{"formula": "zinc blende GaN co-doped with 4.17% Li and 4.17% P on the cation sites", "case": "fully relaxed, single Ga44Li2P2N48 SQS", "xc": "r2SCAN", "remark": "not checked against measurements", "lattice constant a [Å]": 4.483}
{"formula": "La/Sc co-doped CaTiO3 perovskite (4 La replacing Ca and 4 Sc replacing Ti per 8 f.u.)", "case": "one quasirandom arrangement, vanishing stress tensor, sp. gr. P1, pseudocubic directions labeled so that a ≤ b ≤ c", "xc": "r²SCAN+rVV10", "remark": "not checked against measurements", "lattice constant a [Å]": 3.930, "lattice constant b [Å]": 3.938, "lattice constant c [Å]": 3.938, "volume per formula unit [Å³]": 60.93}
{"formula": "Sb-doped anatase TiO2 (4 Sb on Ti sites and 1 Ti vacancy per 16 formula units)", "case": "space group P1, fully optimized lattice, most stable atomic arrangement found, axes referred to ideal anatase with a ≤ b", "xc": "PBEsol", "remark": "not checked against measurements", "lattice constant a [Å]": 3.814, "lattice constant b [Å]": 3.840, "lattice constant c [Å]": 9.669, "volume per formula unit [Å³]": 35.41, "largest deviation of a cell angle from 90° [degrees]": 0.2}
{"formula": "anatase TiO2 with 2 W for Ti and 1 Ti vacancy in 16 formula units", "case": "lowest arrangement found, stress-free, space group C2, the ideal anatase cell's axes a ≤ b", "xc": "LDA", "remark": "not checked against measurements", "lattice constant a [Å]": 3.768, "lattice constant b [Å]": 3.768, "lattice constant c [Å]": 9.353, "volume per formula unit [Å³]": 33.19, "largest deviation of a cell angle from 90° [degrees]": 0.2}
{"formula": "zinc blende AlN co-doped with 4.17% Ga and 4.17% Lu on the cation sites", "case": "fully relaxed, single Al44Ga2Lu2N48 SQS", "xc": "LDA", "remark": "not checked against measurements", "lattice constant a [Å]": 4.376}
{"formula": "IrTa", "sg": "#51", "xc": "PBEsol", "remark": "the lattice has imaginary phonons at 295 K in one or more functionals", "lattice constant a [Å]": 13.7048, "lattice constant b [Å]": 2.8455, "lattice constant c [Å]": 4.8109, "expt.": "a = 13.661, b = 2.83, c = 4.803 Å (diffraction, on the paper's own axes)"}
{"formula": "Al0.67Sc0.33N in the flat-layer P6_3/mmc-type hexagonal structure (planarity imposed), with Zn on 4.17% and Si on 4.17% of cation sites", "case": "fully relaxed, single Al28Sc16Si2Zn2N48 SQS", "xc": "PBEsol", "remark": "not checked against measurements", "lattice constant a [Å]": 3.435, "lattice constant c [Å]": 4.270}
{"formula": "Ca/Hf co-doped SrTiO3 perovskite (4 Ca replacing Sr and 4 Hf replacing Ti per 8 f.u.)", "case": "one quasirandom arrangement, vanishing stress tensor, sp. gr. P1, pseudocubic directions labeled so that a ≤ b ≤ c", "xc": "PBEsol", "remark": "not checked against measurements", "lattice constant a [Å]": 3.937, "lattice constant b [Å]": 3.945, "lattice constant c [Å]": 3.951, "volume per formula unit [Å³]": 61.36}
{"formula": "perovskite-phase SrZrO3 with C occupying 1 of the Zr sites in 8 formula units", "case": "zero-stress equilibrium, P1 structure, pseudocubic a ≤ b ≤ c", "xc": "r²SCAN+rVV10", "remark": "not checked against measurements", "lattice constant a [Å]": 4.088, "lattice constant b [Å]": 4.090, "lattice constant c [Å]": 4.106, "volume per formula unit [Å³]": 68.63, "mean bond angle at the anions that join octahedra [degrees]": 153.8, "largest deviation of a cell angle from 90° [degrees]": 1.1}
{"formula": "cation–anion codoped Pca2₁ Hf0.5Zr0.5O2 (Y on 6.25% of cation sites, Cl on 3.12% of anion sites)", "case": "fully relaxed, single Hf15Zr15Y2O62Cl2 SQS", "xc": "PBEsol", "remark": "not checked against measurements", "lattice constant a [Å]": 5.288, "lattice constant b [Å]": 5.086, "lattice constant c [Å]": 5.095}
{"formula": "AlN in the flat-layer P6_3/mmc-type hexagonal structure (planarity imposed), with Zn on 8.33% and Hf on 8.33% of cation sites", "case": "-3% biaxial strain relative to the wurtzite phase's (0001) plane, one Al40Zn4Hf4N48 SQS cell", "xc": "LDA", "remark": "not checked against measurements", "lattice constant a [Å]": 3.049, "lattice constant c [Å]": 4.683}
{"formula": "Al0.75Sc0.25N in the flat-layer P6_3/mmc-type hexagonal structure (planarity imposed), with Ca on 8.33% and Zr on 8.33% of cation sites", "case": "fully relaxed, single Al28Sc12Zr4Ca4N48 SQS", "xc": "PBEsol", "remark": "not checked against measurements", "lattice constant a [Å]": 3.496, "lattice constant c [Å]": 4.360}
{"formula": "rock salt ZnS with Ca on 41.7% of the cation sites", "case": "stress-free, one quasi-random Zn28Ca20S48 cell", "xc": "LDA", "remark": "not checked against measurements", "lattice constant a [Å]": 5.307}
{"formula": "rutile TiO2 with 2 Mg for Ti and 4 Sb for Ti in 12 formula units", "case": "lowest arrangement found, stress-free, space group Pmmn, the ideal rutile cell's axes a ≤ b", "xc": "r²SCAN+rVV10", "remark": "not checked against measurements", "lattice constant a [Å]": 4.623, "lattice constant b [Å]": 4.623, "lattice constant c [Å]": 3.043, "volume per formula unit [Å³]": 32.52, "largest deviation of a cell angle from 90° [degrees]": 0.5}
{"formula": "rock salt AlN with B on 8.33% of the cation sites and Gd on 8.33% of the cation sites", "case": "stress-free, one quasi-random Al40B4Gd4N48 cell", "xc": "LDA", "remark": "not checked against measurements", "lattice constant a [Å]": 4.137}
{"formula": "rock salt ZnO with Mn on 4.17% of the cation sites", "case": "stress-free, one quasi-random Zn46Mn2O48 cell", "xc": "r2SCAN", "remark": "not checked against measurements", "lattice constant a [Å]": 4.274}
{"formula": "Pca2₁ HfO2:C (3.12% anion-site substitution, 3.12% of O sites vacant for charge compensation)", "case": "σ = 0, Hf32C2O60 supercell", "xc": "LDA", "remark": "not checked against measurements", "lattice constant a [Å]": 5.176, "lattice constant b [Å]": 4.947, "lattice constant c [Å]": 5.027}
{"formula": "perovskite-phase SrZrO3 with Ce occupying 1 of the Zr sites in 8 formula units", "case": "P-1 phase, no external stress, a ≤ b ≤ c in pseudocubic notation", "xc": "PBEsol", "remark": "not checked against measurements", "lattice constant a [Å]": 4.106, "lattice constant b [Å]": 4.115, "lattice constant c [Å]": 4.118, "volume per formula unit [Å³]": 69.57, "mean bond angle at the anions that join octahedra [degrees]": 153.5, "largest deviation of a cell angle from 90° [degrees]": 0.7}
{"formula": "rock salt Al0.75Sc0.25N with Si on 4.17% of the cation sites and C on 4.17% of the anion sites", "case": "stress-free, one quasi-random Al34Sc12Si2C2N46 cell", "xc": "LDA", "remark": "not checked against measurements", "lattice constant a [Å]": 4.140}
{"formula": "perovskite-phase BaZrO3 with C occupying 1 of the Zr sites in 8 formula units", "case": "stress-free, space group Cm, pseudocubic axes a ≤ b ≤ c", "xc": "PBEsol", "remark": "not checked against measurements", "lattice constant a [Å]": 4.173, "lattice constant b [Å]": 4.181, "lattice constant c [Å]": 4.181, "volume per formula unit [Å³]": 72.91, "mean bond angle at the anions that join octahedra [degrees]": 167.3, "largest deviation of a cell angle from 90° [degrees]": 0.7}
{"formula": "wurtzite-type GaN with beryllium substituted on 8.33% and hafnium on 8.33% of the cation sites", "case": "fully relaxed, single Ga40Be4Hf4N48 SQS", "xc": "HSE06", "remark": "not checked against measurements", "lattice constant a [Å]": 3.194, "lattice constant c [Å]": 5.149}